Compound	Space group	System	Functional	Result	expt.
Ca₃Hf₃Al₂C₂	P4̄m2, tetragonal	-	PBE	crystal density 5.927 g/cm³; average distance from each atom to its closest neighbor 2.494 Å; lattice parameter a 4.657 Å; lattice parameter c 9.477 Å; average distance from the Ca site to its first coordination shell 2.914 Å	-
rock-salt LiCl	Fm-3m	-	PBE	crystal density 2.061 g/cm³; average distance from each atom to its closest neighbor 2.575 Å; lattice parameter a 5.150 Å; Li-site bond length averaged over the 6 nearest neighbours 2.575 Å	density = 2.068 g/cm³ (rock-salt, 298 K), a = 5.13 Å (rock-salt (B1), 298 K)
InGa₂Sb₂As	P3m1, trigonal	-	PBEsol	crystal density 5.539 g/cm³; average distance from each atom to its closest neighbor 2.619 Å; lattice parameter a 4.317 Å; lattice parameter c 10.64 Å; Sb-site bond length averaged over the 4 nearest neighbours 2.681 Å	-
AgLiTaNbO₆	R3, rhombohedral	-	LDA	crystal density 7.271 g/cm³; average distance from each atom to its closest neighbor 1.968 Å; lattice parameter a 5.275 Å; lattice parameter c 13.78 Å; Ag-site bond length averaged over the 6 nearest neighbours 2.474 Å	-
Nb₄BPSe₂	P3̄m1, trigonal	-	PBE	crystal density 7.173 g/cm³; average distance from each atom to its closest neighbor 2.456 Å; lattice parameter a 3.530 Å; lattice parameter c 12.26 Å; Se-site bond length averaged over the 6 nearest neighbours 2.769 Å	-
In2Te3	I41/amd	-	PBE+D3(BJ)	crystal density 6.926 g/cm³; average distance from each atom to its closest neighbor 3.059 Å; lattice parameter a 6.103 Å; lattice parameter c 15.77 Å; minimum distance from In to any other atom 3.037 Å	In2Te3 (fcc, F-43m): density = 5.78 g/cm³
Sn6SSe2Te3	C2/m	-	PBE	crystal density 6.000 g/cm³; average distance from each atom to its closest neighbor 3.031 Å; lattice parameter a 7.587 Å; lattice constant b 13.15 Å; lattice parameter c 7.565 Å; angle between the a and c axes of the conventional cell 109.6 °	-
ScHfCu₂	Pm, monoclinic	-	PBEsol	crystal density 8.792 g/cm³	-
Li₂TaNbSe₆	R3, rhombohedral	-	PBEsol	crystal density 5.886 g/cm³; average distance from each atom to its closest neighbor 2.511 Å; lattice parameter a 6.410 Å; lattice parameter c 18.11 Å; Se-site bond length averaged over the 4 nearest neighbours 2.609 Å	-
cerium nickel borocarbide (CeNi₂B₂C)	I4/mmm, tetragonal	-	PBEsol	crystal density 7.420 g/cm³; average distance from each atom to its closest neighbor 1.862 Å; lattice parameter a 3.596 Å; lattice parameter c 10.08 Å; Ce-site bond length averaged over the 4 nearest neighbours 2.543 Å	a = 3.638 Å (298 K)
HfWVC₃	P3̄m1, trigonal	P-3m1 order with 0% unlike pairs	PBE	crystal density 11.71 g/cm³; average distance from each atom to its closest neighbor 2.176 Å; lattice parameter a 3.108 Å; lattice parameter c 15.23 Å	-
NbMo₃Si₃Ge	Pm, monoclinic	-	PBEsol	crystal density 7.414 g/cm³; average distance from each atom to its closest neighbor 2.513 Å; lattice parameter a 5.357 Å; lattice constant b 3.090 Å; lattice parameter c 7.275 Å; angle between the a and c axes of the conventional cell 90.07 °	-
Cu₃Bi₃Sn₂	P4mm, tetragonal	-	r2SCAN	crystal density 9.641 g/cm³; average distance from each atom to its closest neighbor 2.935 Å; lattice parameter a 3.395 Å; lattice parameter c 15.76 Å; average distance from the Bi site to its first coordination shell 3.348 Å	-
SnPbSeTe	P4/mmm	-	PBEsol	crystal density 7.390 g/cm³; average distance from each atom to its closest neighbor 3.098 Å; lattice parameter a 4.382 Å; lattice parameter c 6.232 Å; Pb-site bond length averaged over the 6 nearest neighbours 3.104 Å	-
niobium pentoxide (Nb₂O₅)	Pmmn, orthorhombic	-	PBE	crystal density 4.420 g/cm³; average distance from each atom to its closest neighbor 1.848 Å; lattice parameter a 3.832 Å; lattice constant b 12.94 Å; lattice parameter c 4.028 Å; minimum distance from Nb to any other atom 1.759 Å	Nb2O5 (phase not stated): density = 4.47 g/cm³
rock salt zinc sulfide	Fm3̄m, cubic	-	r2SCAN	crystal density 4.986 g/cm³; average distance from each atom to its closest neighbor 2.532 Å; lattice parameter a 5.063 Å; S-site bond length averaged over the 6 nearest neighbours 2.532 Å	ZnS (α, P63mc): density = 3.98 g/cm³ (300 K)
WReTe4	P-6m2	-	rev-vdW-DF2	crystal density 9.483 g/cm³; average distance from each atom to its closest neighbor 2.720 Å; lattice parameter a 3.600 Å; lattice parameter c 13.74 Å; Re-site bond length averaged over the 6 nearest neighbours 2.692 Å	-
MgZn₄S₅	R3m, rhombohedral	-	PBEsol	crystal density 3.730 g/cm³; average distance from each atom to its closest neighbor 2.330 Å; lattice parameter a 3.824 Å; lattice parameter c 47.05 Å; Mg-site bond length averaged over the 4 nearest neighbours 2.403 Å	-
LuTaO4	I41/amd	-	PBEsol	crystal density 8.448 g/cm³; average distance from each atom to its closest neighbor 1.905 Å; lattice parameter a 7.093 Å; lattice parameter c 6.563 Å; Ta-site bond length averaged over the 4 nearest neighbours 1.848 Å	LuTaO4 (phase not stated): density = 9.75 g/cm³
Ta₃Sn	Pm3̄n, cubic	+2.4% biaxial strain in the (001) plane	PBEsol	crystal density 14.63 g/cm³; average distance from each atom to its closest neighbor 2.698 Å; shortest Ta–X distance (X in the first shell) 2.584 Å; maximum first-shell bond length around tantalum 3.289 Å; perpendicular strain ε_⊥ along the (001) normal -1.797 %	-
AlVTe4	I-4	-	PBEsol	crystal density 5.253 g/cm³; average distance from each atom to its closest neighbor 2.518 Å; lattice parameter a 5.818 Å; lattice parameter c 10.99 Å; Te-site bond length averaged over the 2 nearest neighbours 2.566 Å	-
Cs2HfI6	Fm-3m	+1% biaxial strain in the (110) plane	PBEsol	crystal density 5.161 g/cm³; average distance from each atom to its closest neighbor 3.102 Å; shortest Hf–X distance (X in the first shell) 2.829 Å; maximum first-shell bond length around hafnium 2.833 Å; perpendicular strain ε_⊥ along the (110) normal -0.558 %	-
bcc antimony	-	-	PBEsol	crystal density 7.801 g/cm³; average distance from each atom to its closest neighbor 3.229 Å; lattice parameter a 3.729 Å; Sb-site bond length averaged over the 8 nearest neighbours 3.229 Å	Sb (α (rhombohedral), R-3m): density = 6.697 g/cm³ (299 K)
rock salt tin selenide	Fm3̄m, cubic	-	PBEsol	crystal density 6.270 g/cm³; average distance from each atom to its closest neighbor 2.969 Å; lattice parameter a 5.938 Å; Se-site bond length averaged over the 6 nearest neighbours 2.969 Å	a = 6.02 Å (diffraction); SnSe (orthorhombic, Pnma): density = 6.179 g/cm³ (300 K)
Al₄P₃As	R3̄m, rhombohedral	-	PBEsol	crystal density 3.469 g/cm³; average distance from each atom to its closest neighbor 2.517 Å; lattice parameter a 3.581 Å; lattice parameter c 35.65 Å; Al-site bond length averaged over the 6 nearest neighbours 2.547 Å	-
MoTiN₂	R3̄m, rhombohedral	-	PBEsol	crystal density 7.462 g/cm³; average distance from each atom to its closest neighbor 2.104 Å; lattice parameter a 2.980 Å; lattice parameter c 14.92 Å; Mo-site bond length averaged over the 6 nearest neighbours 2.163 Å	-
Al4Sb3P	P-43m	-	PBEsol	crystal density 3.922 g/cm³; average distance from each atom to its closest neighbor 2.514 Å; lattice parameter a 5.977 Å; Sb-site bond length averaged over the 4 nearest neighbours 2.642 Å	-
SrAl₂HfO₆	P4/mmm, tetragonal	-	PBEsol	crystal density 6.902 g/cm³; average distance from each atom to its closest neighbor 1.979 Å; lattice parameter a 3.682 Å; lattice parameter c 7.384 Å; Hf-site bond length averaged over the 12 nearest neighbours 2.493 Å	-
Ba₂SnPbO₆	Fm3̄m, cubic	-	r2SCAN	crystal density 7.717 g/cm³; average distance from each atom to its closest neighbor 2.254 Å; lattice parameter a 8.432 Å; Ba-site bond length averaged over the 12 nearest neighbours 2.982 Å	-
GeTe	Ibam	-	r2SCAN+rVV10	crystal density 4.632 g/cm³; average distance from each atom to its closest neighbor 2.766 Å; lattice parameter a 10.27 Å; lattice constant b 13.94 Å; lattice parameter c 4.013 Å; minimum distance from Ge to any other atom 2.766 Å	GeTe (R3m): density = 6.14 g/cm³
CuSbPCl	P3m1	-	PBE+D3(BJ)	crystal density 5.120 g/cm³; average distance from each atom to its closest neighbor 2.545 Å; lattice parameter a 3.723 Å; lattice parameter c 6.801 Å; Cl-site bond length averaged over the 3 nearest neighbours 2.515 Å	-
ScB₅P₆	P6̄2m, hexagonal	-	PBE+D3(BJ)	crystal density 2.550 g/cm³; average distance from each atom to its closest neighbor 1.926 Å; lattice parameter a 5.890 Å; lattice parameter c 6.175 Å; Sc-site bond length averaged over the 3 nearest neighbours 2.358 Å	-